DFT results

Calculations on AgBiI$_4$ (Imma, orthorhombic) with PBE0@PBE yield a theoretical bandgap energy of 2.69 eV. As measured, AgBiI4 (rudorffite, hexagonal setting, R-3m) has a band gap of 1.72 eV (powder, UV-vis diffuse reflectance).
Calculations on GeSi$_3$ (R3m, rhombohedral) ((0001) biaxial strain, ε = +3%) with r2SCAN yield a theoretical bandgap energy of 0.64 eV.
Calculations on Al$_2$AsSb (P3m1, trigonal) with GW (G0W0@LDA) yield a theoretical bandgap energy of 0.58 eV.
With PBE0@PBE, we obtain for Hf$_3$ZrO$_8$ (Cmmm, orthorhombic) (under 10 GPa) a theoretical bandgap energy of 6.23 eV.